DFT results

Crystal	Space group	Theory	Remark	Volume [Å³ per atom]	observed
LuAg₂O₄	I4₁/a	PBEsol	-	12	-
Cd₂Pb₂PAs₃	C2	BEEF-vdW	-	31	-
ScTiP	P4/nmm	r2SCAN	-	17	-
Cu₃AgSb₄S₈	Pm	HSE06	-	22	-
FeSi₄As₂P₂	P1	HSE06	-	17	-
ZrFeP	Pnma	PBEsol	-	14	-
lithium magnesium nitride	F4̄3m	WC	-	10	-
PbSnSSe	R-3m	MACE-MPA-0 (machine-learned potential)	-	28	-
In₂GaAlSe₆	C2/c	HSE06	-	27	-
AuSb	R3̄m	r2SCAN	-	24	-
Hg	P63/mmc	MACE-MPA-0 (machine-learned potential)	-	30	Hg (P21/c): volume = 45.13 Å³/atom (diffraction)
PtNi3	C2/m	PBEsol	-	12	-
Rh₈Sn	I4/mmm	PET-OMAD-S (machine-learned potential)	-	14	-
Fe₃Ni₅	Cmmm	EAM (force field)	-	11	-
MgIrP	P2₁/c	PBEsol	-	15	-
TiTa5W6	Immm	EAM (force field)	-	17	-
V2CdBr6	C2/m	HSE06+D3	not the ground state	28	-
Ag2MnCr2S6	C2/m	PBEsol	-	20	-
NaCu3Hg2Ge2S8	C2	PBEsol	-	21	-
Mo₄Al₃SiGe₄	Imm2	PET-MAD-S 1.6 (machine-learned potential)	-	15	-
CsNa₂Bi	P3̄m1	HSE06	-	40	-
TaMoTe₄	Pmn2₁	LDA	-	25	-
Sr3La4O9	R3	r2SCAN	-	19	-
Fe7InCN	F-43m	SevenNet-l3i5 (machine-learned potential)	-	11	-
KNa₂LaI₆	R3	optPBE-vdW	-	44	-
WSi₃C₄	Fmm2	PBEsol	-	11	-
Lu2MoO6	I-42m	r²SCAN+rVV10	-	13	-
Ta2Nb2CN	P3m1	r2SCAN	-	14	-
Pb4SnTe5	I4/mmm	r2SCAN	-	34	-
Zr₃CuAl₃Si₂	P6̄2m	r2SCAN	-	17	-
C38-type manganese aluminum germanide	-	SOGGA	-	14	volume = 15.15 Å³/atom (diffraction)
Li₂Ba₂ThS₅	C2/m	r2SCAN	-	25	-